ScY2AlN4 (scandium yttrium aluminum nitride) (space group R-3m) | r²SCAN | ΔHf: -1.77 eV/atom
GeSi2 (space group P-3m1), at a pressure of 1.5 GPa | SCAN | volume per atom: 20.5 Å³ per atom
NaTlS5 (space group Cm) | HSE06 | calculated energy band gap: 2.26 eV
CdGaAsSe (space group R3m) | HSE06 | calculated minimum direct band gap: 1.034 eV
CV2 (space group P-3m1), under uniaxial strain of +2.4% in the [11-20] direction | PBEsol | volume per atom: 10.6 Å³ per atom [experimental value: unstrained CV2 (Pbcn): volume = 10.99 Å³/atom (diffraction)]
ScAl2Si (scandium aluminum silicide) (space group I4/mmm) | HISS+SOC | calculated energy band gap: 0.00 eV
intermetallic Ti2Ir2Rh3Pt (space group Fmmm) | PET-MAD-S 1.6 (machine-learned potential) | ΔHf: -0.77 eV/atom
Ca4PCl5 (space group C2/m), -1% uniaxial strain along [100] | r²SCAN | static k value: 7.0
NbW2MoC4 (niobium tungsten molybdenum carbide) (space group Cmm2) | PET-OMat-S (machine-learned potential) (remark: without LO-TO splitting) | maximum zone-center phonon frequency (no LO-TO splitting): 654 cm⁻¹
Zn2SeS (space group P-4m2), 4 + 4 superlattice | vdW-DF-C09 | volume per atom: 21.5 Å³ per atom
intermetallic WRuAl (space group I4mm) | PET-MAD-S 1.6 (machine-learned potential) | bulk modulus K: 199 GPa
intermetallic Co2FeAl (space group P4/mmm) | HSE06 (remark: without LO-TO splitting) | maximum zone-center phonon frequency (no LO-TO splitting): 351 cm⁻¹
InGa4BAs6 (space group P3m1) | PET-MAD-S 1.6+D3(BJ) (machine-learned potential) | shear modulus (VRH average): 41.39 GPa | isotropic Young's modulus in the Voigt–Reuss–Hill (VRH) scheme: 103.9 GPa | single-crystal elastic constant C11: 126.3 GPa | single-crystal elastic constant C12: 42.07 GPa | single-crystal elastic constant C13: 35.54 GPa | single-crystal elastic constant C33: 158.6 GPa
rock-salt NaBr (space group Fm-3m) | SCAN+rVV10 | volume per atom: 25.2 Å³ per atom [experimental value: volume = 26.65 Å³/atom (305 K, diffraction)]
Ag4Au2TaNbS8 (space group P-4m2), -2% biaxial strain in the (001) plane | HSE06 | lowest zone-center optical phonon frequency (negative if imaginary): 15.56 cm⁻¹
Zn2In2O5 (zinc indium oxide) (space group R3m) | PBEsol | reciprocal of the direction-averaged inverse hole effective mass: 1.776 m_0 | shear modulus (VRH average): 45.26 GPa | isotropic Young's modulus in the Voigt–Reuss–Hill (VRH) scheme: 123.2 GPa | single-crystal elastic constant C11: 224.8 GPa | single-crystal elastic constant C12: 151.9 GPa